First-principles data

RS-DDH predicts that AlAsSe in P21/m has a calculated band-gap energy of 1.9 eV. r²SCAN+D3(BJ)-ATM gives ferroelectric thiourea (thiocarbamide) (4 GPa) a volume of 9 Å³ per atom. rMS-RPBEl gives rhombohedral MnRuRhGa in R3m a density of states within about 0.4 eV of the Fermi energy of 0.536 states/eV per atom and a maximum local spin moment of 3.346 Bohr magnetons. PBEsol+DMFT predicts that rhombohedral W2CoCuAl4 in R-3m has a largest lasting magnetic moment of any d shell in the paramagnetic regime of 0.099 Bohr magnetons, a largest instantaneous d-shell magnetic moment of 1.348 Bohr magnetons and a ratio of the quasiparticle effective mass to the band mass of 1.058. r²SCAN predicts that rhombohedral Au4B in R-3m ((0001) in-plane biaxial strain of -2.4%, no out-of-plane cell relaxation) has a density of states within about 0.2 eV of the Fermi energy of 0.316 states/eV per atom, an E(ε) − E(0) of 17.85 meV/atom and a half-trace of the in-plane stress tensor (compression negative) of -7.688 GPa. PET-OMat-S (machine-learned potential) gives hexagonal SrPdCu4 in P-6m2 a heat of formation of -0.2 eV per atom. GGA-PBEsol predicts that cubic ZrPdCuIn in F-43m has a density of states within about 0.2 eV of the Fermi energy of 0.382 states/eV per atom and a mean Fermi speed of 4.750 10⁵ m/s. SevenNet-0 (machine-learned potential) gives rhombohedral ZnSiO3 (zinc metasilicate) in R3c a bulk modulus of 215 GPa. Measurements on ZnSiO3 (ilmenite) find a bulk modulus of 216 GPa (K' assumed 4, static compression XRD). r²SCAN+SOC predicts that hexagonal CsScS2 in P63/mmc (1 GPa) has a calculated smallest direct gap of 2.899 eV. HSE gives tetragonal ZrPt3 in I4/mmm (keeping the ZrAl3 lattice) a density of states within about 0.2 eV of the Fermi energy of 0.308 states/eV per atom and a mean Fermi speed of 7.271 10⁵ m/s. MS-PBEl gives D03 trimanganese silicide ((001) biaxial strain, ε = -0.5%) a density of states within about 0.2 eV of the Fermi energy of 0.469 states/eV per atom, a mean Fermi speed of 2.754 10⁵ m/s, a spin polarization P close to the Fermi level of -84.57 % and a maximum local spin moment of 1.409 Bohr magnetons. Experimentally, unstrained Mn3Si (Fm-3m) has an ordered moment of 0.19 μB (single crystal, for Mn, single-crystal neutron diffraction). optB88-vdW gives cubic UPt4Sn in F-43m a heat of formation of -0.5 eV per atom. HSE predicts that KBe2BO3F2 in R-3c has a calculated smallest direct gap of 8.187 eV. In the lab, KBe2BO3F2 (R32) shows an optical gap of 8.43 eV (UV absorption edge). PET-MAD-S 1.6 (machine-learned potential) predicts that rhombohedral CaTiF6 (calcium fluorotitanate) in R-3m has a volume of 12 Å³ per atom. SCAN+rVV10 gives trigonal Hf2CN4 in P-3m1 a heat of formation of -1.4 eV per atom. PBEsol+D3(BJ)-ATM gives CBrN in Pmmn a heat of formation of 0.4 eV per atom. When it is measured, the formation enthalpy is 32.5 kcal/mol (298 K, alkaline hydrolysis calorimetry). r²SCAN+rVV10 predicts that rhombohedral Pb3SeO6 in R-3 has an electron band mass of 0.51 m_0. GGA-PBEsol predicts that monoclinic YAuGa in C2/m has a density of states within about 0.2 eV of the Fermi energy of 0.400 states/eV per atom, a Voigt–Reuss–Hill shear modulus of 51.53 GPa, a Young's modulus E in the Hill approximation of 132.5 GPa, a VRH Poisson's ratio of 0.286, a vL (polycrystal) of 4.189 km/s and a speed of sound (shear waves, polycrystal) of 2.293 km/s. SevenNet-0+D3(BJ) (machine-learned potential) predicts that Al2TaNbO8 in Cm (-1% biaxial strain in the (100) plane) has a volume of 12 Å³ per atom. GGA-PBEsol gives orthorhombic ordered Ta0.75Nb0.25N in Imm2 ((010) biaxial strain, ε = +1%) a density of states within about 0.2 eV of the Fermi energy of 0.053 states/eV per atom, an E(ε) − E(0) of 5.159 meV/atom and a half-trace of the in-plane stress tensor (compression negative) of 7.831 GPa. EAM (force field) gives monoclinic Co6Ag in C2/m a lowest q = 0 optical phonon frequency ν_opt (minus sign if imaginary) of 90.21 cm⁻¹. r²SCAN gives Ta2VO6 in P42/mnm (remark: not the ground state) a total magnetic moment per atom of 0.3 μB/atom. GGA-PBEsol gives Ti2Ta2Ru2Co3Ni3 in Cm a heat of formation of -0.3 eV per atom. SevenNet-l3i5 (machine-learned potential) gives tetragonal CrFe5Al4 in P4/mmm a heat of formation of -0.3 eV per atom.